We ran r²SCAN on TaRuCo2 in P4/mmm (uniaxial strain ε = +2.4% along [100]) and found that its lattice constant c is 3.682 Å, its density is 12.98 g/cm³, its mean distance to the nearest neighbour is 2.596 Å, its shortest distance from Co to its first shell of neighbours is 2.596 Å, its longest distance from Co to its first shell of neighbours is 2.644 Å and its mean transverse strain is -0.870 %. We ran SevenNet-0 (machine-learned potential) on BaCdCu4O6 in Pmm2 (remark: without LO-TO splitting) and found that its highest zone-center phonon frequency is 530 cm⁻¹. We ran r²SCAN on Rb2PbSe2 in Ibam (constrained to the Rb2PbTe2 lattice) and found that its hole mass (harmonic mean over directions) is 2.798 m_e. When LiVSe2 in R3m (+0.75% biaxial strain in the (0001) plane) is calculated with r²SCAN, the hole mass (harmonic mean over directions) is 1.225 m_e, the energy relative to the unstrained cell is 1.056 meV/atom and the mean in-plane stress, positive in tension is 1.319 GPa. We ran GGA-PBEsol on InGa3Al3As7 in R3m (biaxially strained by -0.75% in the (0001) plane) and found that its volume is 23.2 Å³ per atom. When Pb4ZnSe2Te3 in I4mm is calculated with LC-ωPBE+SOC, the computed smallest direct gap is 2.989 eV. When ZrSnPt3Se10 in P3m1 is calculated with r2SCAN+rVV10, the volume is 22.9 Å³ per atom. When In3Ga3P5As in P3m1 (+2% strain along [1-100], no Poisson relaxation) is calculated with GGA-PBEsol, the energy relative to the unstrained cell is 3.453 meV/atom and the uniaxial stress, positive in tension is 2.456 GPa. When a free-standing 2D crystal of ZrSe2 (zirconium diselenide) (constrained to the ZrS2 lattice) is calculated with r²SCAN, the ionization potential is 5.69 eV. We ran r²SCAN on Mg2Ga in P-62c (at 2 GPa) and found that its computed band gap is 0.00 eV. We ran r²SCAN on YCoGeSi in Cmcm and found that its formation energy is -0.75 eV per atom. We ran r²SCAN on Zr2WSi2 in P4/mbm (biaxially strained by +1.6% in the (001) plane) and found that its lattice constant a is 6.805 Å, its lattice constant c is 3.744 Å, its density is 8.093 g/cm³, its mean distance to the nearest neighbour is 2.585 Å, its shortest distance from Si to its first shell of neighbours is 2.453 Å and its longest distance from Si to its first shell of neighbours is 2.799 Å. When B2Al2NP3 in P3m1 (uniaxial strain ε = +1% along [11-20]) is calculated with r²SCAN, the volume is 13.6 Å³ per atom. We ran PET-OMat-S (machine-learned potential) on Ni6Cu5Al in Immm (uniaxial strain ε = +1% along [010]) and found that its volume is 11.3 Å³ per atom. When Cr2Pt3 in I4/mmm is calculated with WC, the density of states within about 0.2 eV of the Fermi level is 0.981 states/eV per atom and the spin polarisation near the Fermi level is 13.65 %. We ran BEEF-vdW on Ru3NiGa2 in P-3m1 and found that its formation energy is -0.13 eV per atom. We ran HSE on Al5As3Se3 in Pmm2 (at 1 GPa) and found that its computed smallest direct gap is 2.064 eV and its hole mass (harmonic mean over directions) is 0.920 m_e. We ran SCAN on CsHgSbCl6 in P312 and found that its volume is 35.7 Å³ per atom. In experiments on RuGa (Pm-3m), the volume is 13.64 Å³/atom (diffraction). When B2 RuGa in Pm-3m is calculated with GGA-PBEsol, the volume is 13.4 Å³ per atom. When Cd3Hg2Se2Te3 in Cm (biaxially strained by +0.8% in the (001) plane) is calculated with r²SCAN, the energy relative to the unstrained cell is 0.838 meV/atom and the mean in-plane stress, positive in tension is 0.593 GPa. When stannite Cu2CdSiTe4 in I-42m is calculated with DFT-LDA, the computed smallest direct gap is 0.408 eV. In experiments on Sc2O3 (body-centred cubic, Ia-3), the density is 3.864 g/cm³. When Sc2O3 (scandium oxide) in C2/m is calculated with r²SCAN, the density is 3.775 g/cm³, the mean distance to the nearest neighbour is 2.039 Å, the lattice constant a is 11.86 Å, the lattice constant b is 3.161 Å, the lattice constant c is 6.778 Å and the β of the conventional cell is 107.2 °. We ran MACE-MPA-0 (machine-learned potential) on Ca8Bi3PO2 in Amm2 and found that its volume is 26.3 Å³ per atom. When PtAu2AgIn2 in R3m is calculated with r²SCAN, the volume is 21.2 Å³ per atom.